Simulation summary

We ran DD-RSH-CAM on 2H-WTe2 (P63/mmc) (at 3 GPa) and found that its median of the energy distribution of optical transitions is 3.955 eV. We ran DFT (PBEsol) on Fe4MnNiPd2 (#123) (uniaxially strained by +2.4% along [100]) (remark: doubtful: two programs disagree under PBEsol) and found that its Im(ñ) at 589 nm is 4.124 and its Im(ñ) at 193 nm is 1.896. We ran TASK on CdCu2Se4Ti (#38) (remark: doubtful: the gap is so narrow that the bands may be crossed or inverted) and found that its theoretical bandgap energy is 0.1 eV. When AgIn4Y5 (#123) is calculated with r2SCAN meta-GGA, the volume per atom is 26 A^3/atom. When HfPt7 (#225) is calculated with WC, the DOS near EF (about ±0.2 eV) is 1.031 states/eV per atom. We ran DFT (PBEsol) on γ-yttrium disilicate (#14) and found that its volume per atom is 13 A^3/atom. Measurements on Y2Si2O7 (C2/m) find a volume of 12.92 Å³/atom (280 K, diffraction). When ordered Ge0.5Sn0.5Zr3C3 (#160) is calculated with r2SCAN meta-GGA, the volume per atom is 18 A^3/atom. When C16H48Ge4In2P2 (#2) is calculated with BLYP+D3(BJ), the average electron effective mass is 0.52 m_0. We ran TPSSh on Au2CdSeSiTe3 (#1) and found that its theoretical minimum direct band gap is 1.335 eV. We ran r2SCAN meta-GGA on Fe3Co2 (P-3m1) and found that its theoretical bandgap energy is 0.0 eV. We ran DFT (PBEsol) on Pd5S5O3 (Cm) and found that its volume per atom is 16 A^3/atom. When CoNbScZn (#99) is calculated with DFT (PBEsol), the volume per atom is 15 A^3/atom.